Task: estimate the hybrid DFT (HSE06) result for Ti2CrIr in P4/mmm.
Answer: N(E) within ~0.4 eV of E_F 0.636 states/eV per atom

Task: estimate the DFT (r2SCAN) result for a neutral copper-on-iridium antisite defect (Cu_Ir) in IrCo3Ag3Cu in P-4m2 (32-atom cell).
Answer: N(E) within ~0.4 eV of E_F 0.633 states/eV per atom, spin polarisation near the Fermi level -59.58 %, net magnetic moment of the simulation cell (spin only) 26.04 μ_B and largest local spin magnetic moment μ_spin 2.085 μ_B

Q: What does DFT-PBEsol give for Ba3Pd2PtMn3Ga3 in Cm?
A: The magnetization M is 0.80 Bohr magnetons per atom.

Q: What does DFT (r2SCAN) give for a cadmium-on-titanium substitution (Cd_Ti) in B11 TiAg (1 in 16)?
A: The ΔE_sub is 0.79 eV.

Task: estimate the r²SCAN+D3(BJ) result for Si substituting for Se (site 4 of 4) in NbSe2 in P-6m2 (1 in 24).
Answer: ΔE_sub 2.80 eV

Q: What does DFT (r2SCAN) give for the neutral cobalt vacancy (V_Co) (next to 12 Co) in Co3Zn in P4/mmm (32-atom cell)?
A: The N(E) within ~0.4 eV of E_F is 0.672 states/eV per atom, the spin polarisation near the Fermi level is -61.38 %, the net magnetic moment of the simulation cell (spin only) is 40.46 μ_B and the largest local spin magnetic moment μ_spin is 1.961 μ_B.

Task: estimate the DFT-PBEsol result for LaZn2Ga in Pmma.
Answer: cell volume per atom 19.8 A^3/atom

Task: estimate the rMS-RPBEl result for SrAgAl6 in P4/mmm.
Answer: E_form -0.16 eV per atom

Q: What does DFT-PBEsol give for a neutral H interstitial in Zn4HfSnO8 in P2/m (28-atom cell)?
A: The theoretical largest E_g near the Fermi energy is 1.757 eV and the theoretical E_LUMO − E_HOMO is 0.000 eV.

Task: estimate the SCAN0 result for a neutral barium-on-thallium antisite defect (Ba_Tl) (site 2 of 2) in BaSrTl2I6 in R3 (30-atom cell).
Answer: theoretical largest E_g near the Fermi energy 3.317 eV, theoretical E_LUMO − E_HOMO 1.782 eV, net magnetic moment of the simulation cell (spin only) 1 μ_B and largest local spin magnetic moment μ_spin 0.167 μ_B

Task: estimate the hybrid DFT (HSE06) result for a fluorine-on-oxygen substitution (F_O) (2-fold site) in PdHgRh2O6 in Cmmm (1 in 18).
Answer: ΔE_sub -1.99 eV

Task: estimate the hybrid DFT (HSE06) result for Bi substituting for Sb in Zr5Al2Sb in Fmmm (1 in 4).
Answer: N(E) within ~0.4 eV of E_F 0.790 states/eV per atom

Task: estimate the rVV10 result for a sheet of InGa3Se3S.
Answer: theoretical largest E_g near the Fermi energy 1.677 eV and theoretical E_LUMO − E_HOMO 1.677 eV

Task: estimate the DFT (r2SCAN) result for a neutral Se-on-Cd antisite (site 2 of 3) in Cd3Zn2Se4Te in Cm (30-atom cell).
Answer: mean radial shift ⟨Δr⟩ of the defect's first neighbours (negative if inward) 0.039 angstrom and largest displacement magnitude among host-lattice atoms 0.273 angstrom

Q: What does WC give for the neutral antimony vacancy (V_Sb) (site 1 of 6) in Ga6AlAsSb6 in R3m (42-atom cell)?
A: The N(E) within ~0.4 eV of E_F is 0.170 states/eV per atom.

Q: What does DFT (LDA) give for Te substituting for Si (site 1 of 3) in 6H-SiC in P63mc (1 in 24)?
A: The largest local spin magnetic moment μ_spin is 0.000 μ_B.

Task: estimate the DFT-PBEsol result for a neutral aluminum-on-titanium antisite defect (Al_Ti) (next to 6 Al, 4 Pd and 4 Ti) in Ti3Pd2Al2 in R-3m (28-atom cell).
Answer: N(E) within ~0.4 eV of E_F 0.885 states/eV per atom, spin polarisation near the Fermi level 4.32 %, net magnetic moment of the simulation cell (spin only) 4.534 μ_B and largest local spin magnetic moment μ_spin 0.807 μ_B

Q: What does hybrid DFT (HSE06) give for neutral carbon in an interstitial position (C_i) in Sc8Te in P-62m (27-atom cell)?
A: The N(E) within ~0.4 eV of E_F is 0.652 states/eV per atom.

Task: estimate the r²SCAN+rVV10 result for a (110) slab of MoCu in P4/mmm (3.6 Å film).
Answer: work function φ 4.39 eV

Task: estimate the hybrid DFT (HSE06) result for a (10-10) slab of MnHfSb2 in P-3m1 (6.9 Å film).
Answer: N(E) within ~0.2 eV of E_F 0.356 states/eV per atom, spin polarisation near the Fermi level 9.68 % and largest local spin magnetic moment μ_spin 4.211 μ_B

Task: estimate the DFT (LDA) result for a bismuth-on-germanium substitution (Bi_Ge) in Hf2Ge in I4/mcm (1 in 8).
Answer: N(E) within ~0.4 eV of E_F 0.440 states/eV per atom

In the lab, undoped ZnSnO3 (R-3) shows a band gap of 3.7 eV (powder, optical absorption).
Task: estimate the hybrid DFT (HSE06) result for a scandium-on-zinc substitution (Sc_Zn) in ilmenite-type zinc metastannate (1 in 8).
Answer: theoretical largest E_g near the Fermi energy 3.179 eV and theoretical E_LUMO − E_HOMO 0.000 eV

Q: What does DFT-PBEsol give for Co2CuAg3Al4 in Amm2?
A: The N(E) within ~0.4 eV of E_F is 0.782 states/eV per atom, the spin polarisation near the Fermi level is -54.53 % and the largest local spin magnetic moment μ_spin is 1.683 μ_B.

Q: What does DFT-PBEsol give for a neutral selenium-on-tellurium antisite defect (Se_Te) (site 1 of 3) in Cd6S2SeTe3 in P3m1 (36-atom cell)?
A: The theoretical E_LUMO − E_HOMO is 0.045 eV.